First-principles data

formula & symmetry & case & theory & remark & result & measured \\
\hline
TaW6 & C2/m, no. 12 & - & r2SCAN meta-GGA & - & N(E) within ~0.2 eV of EF 0.365 states/eV per atom & - \\
KRb3Pd6Te8 & C2, no. 5 & - & HSE06@PBE & - & calculated bandgap energy 1.17 eV & - \\
GeP & - & point defect Si_P (site 1 of 3) in a sheet, 1 in every 18 substituted & DFT (PBE) & doubtful & ionization energy 5.75 eV & - \\
InGa2B3N3P3 & P31m, no. 157 & - & DFT (PBE) & - & Hill shear modulus 100.2 GPa; VRH Young's modulus 244.6 GPa; maximum phonon frequency at Γ (simulation cell) 862.8 cm^-1; mixing energy relative to InBNP and GaBNP in the P3m1 structure -3.361 meV per atom & - \\
Sr4PdPb & Pmn21 & (100) surface, 10.7 Å film & r2SCAN meta-GGA & doubtful: it includes the strain energy of another functional's geometry & γ_surf 0.47 J m⁻² & - \\
CoAuAgGa & P4mm, no. 99 & - & PET-OMat-S (machine-learned potential) & - & wavenumber of the lowest-lying optical phonon at the Brillouin zone centre (negative if imaginary) 78.73 cm^-1 & - \\
LiMg7 & Im-3m & - & PET-MAD-S 1.6 (machine-learned potential) & - & mixing enthalpy (reference states: Li and Mg, both in space group Im-3m) -20.76 meV per atom; Poisson's ratio from the Hill-averaged bulk and shear moduli 0.283 & - \\
rutile HfO2(0 0 1) surface & - & 9.6 Å thick film & HSE06@PBE & - & calculated bandgap energy 5.56 eV & bulk HfO2 (monoclinic, P21/c): band gap = 5.7 eV \\
orthorhombic CaH2 & - & neutral point defect V_H (4-fold site), 24 atoms per supercell & PBE0 & doubtful & calculated largest eigenvalue gap in the neighborhood of the Fermi level 2.364 eV; calculated occupied-unoccupied gap 2.188 eV; M_tot per cell 1 μ_B; maximum local spin moment 0.058 μ_B & - \\
Ba5Al5Pb & P-6m2 & neutral Pb interstitial, 33-atom cell & DFT (PBE) & - & N(E) within ~0.4 eV of EF 0.473 states/eV per atom & - \\
TiSSe & P3m1 & sheet, 4 layers & DFT-LDA & - & N(E) within ~0.2 eV of EF 0.251 states/eV per atom & - \\
WVO4 & Cmmm, no. 65 & - & RPBE & doubtful: it includes the strain energy of another functional's geometry & formation enthalpy -2.05 eV atom⁻¹ & - \\
FeCoNi6 & P4/mmm, no. 123 & neutral point defect V_Ni (next to 2 Co, 2 Fe and 8 Ni), 32-atom supercell, elemental reference states & DFT (PBEsol) & - & formation enthalpy 1.83 eV & - \\
anti-Ruddlesden-Popper Sr4Sb2O(1 0 0) surface & I4/mmm, no. 139 & 7.4 Å thick film & PBE+D4 & - & calculated bandgap energy 0.00 eV & - \\
CdP2SnS6 & R-3, no. 148 & two-dimensional (2D) nanosheet, 2 ML & rev-vdW-DF2 & - & electron affinity 4.24 eV & - \\
YGe3 & Cmcm & (001) surface, 5.8 Å film & DFT (PBEsol) & - & γ_surf 1.17 J m⁻² & - \\
ordered Si0.5Ge0.5(0 1 0) surface & Imm2, no. 44 & 7.9 Å layer with hydrogen surface passivation & DFT (PBEsol) & - & nucleus-to-nucleus film thickness excluding hydrogen atoms 5.850 Å; minimum pair distance r_min (H atoms omitted) 2.360 Å & - \\
In3GaSe3S & Pm, no. 6 & two-dimensional (2D) nanosheet, 1L & PBE+D3(BJ) & - & cleavage energy Ecl 0.31 J m⁻² & - \\
CrSiTe3 & R-3, no. 148 & - & PBE0 & - & calculated largest eigenvalue gap in the neighborhood of the Fermi level 1.483 eV; calculated occupied-unoccupied gap 1.483 eV; maximum local spin moment 3.421 μ_B & band gap = 0.4 eV (layered rhombohedral R-3, single crystal, 300 K, UV-visible absorption), ordered moment = 2.8 μB (rhombohedral van der Waals layered, single crystal, for Cr, 2 K, isothermal magnetization) \\
CaPbHfTiO6 & Pm, no. 6 & - & DFT (PBEsol) & doubtful & directionally averaged hole effective mass (harmonic mean) 1.623 m0 & - \\
ordered Ga0.5Al0.5As(0 1 0) surface & Cm, no. 8 & 8.0 Å thick film & DFT-LDA & - & ionization energy 5.42 eV & - \\
Mn2Sb & P4/nmm & (100) surface, 5.8 Å film & DFT (PBEsol) & not the ground state & γ_surf 1.45 J m⁻² & - \\
Mg3ICl5 & P31m, no. 157 & - & rev-vdW-DF2 & doubtful & directionally averaged hole effective mass (harmonic mean) 2.146 m0 & - \\
HfZrTa2Nb2N6 & Cm, no. 8 & - & DFT (PBE) & - & average bond length from Hf to its 6 closest atoms 2.241 Å; average bond length from Zr to its 6 closest atoms 2.272 Å & - \\
NiFe(0 0 1) surface & Cccm, no. 66 & 3.7 Å thick film & RPBE & - & magnetic moment 1.82 μB/atom & - \\
In3GaP4 & R3m & (11-20) surface, 10.2 Å film & PBE+D3 & - & electron affinity 3.98 eV & - \\
MgMnMo2N4 & P-3m1, no. 164 & - & DFT (PBEsol) & - & formation enthalpy -0.73 eV atom⁻¹ & - \\
PbSnSb2 & P-6m2 & (11-20) surface, 5.1 Å film & DFT (PBE) & - & workfunction 4.28 eV & - \\
YCu & Pm-3m, no. 221 & - & DFT (PBE) & - & cell length a 3.481 Å; mass per unit volume 6.002 g/cm³; nearest-neighbor distance averaged over all atoms 3.015 Å; average bond length from Cu to its 8 closest atoms 3.015 Å & a = 3.476 Å \\
NbSnS3Se & Cm, no. 8 & two-dimensional (2D) nanosheet, 1L & optB88-vdW & - & N(E) within ~0.2 eV of EF 0.205 states/eV per atom & - \\
NaLiAl2O4 & C2/m, no. 12 & - & PBE+D2 & - & calculated bandgap energy 5.66 eV & - \\
L10 PdNi & P4/mmm, no. 123 & - & MACE-MPA-0 (machine-learned potential) & without LO-TO splitting & ω_max(Γ) 224 cm^-1 & - \\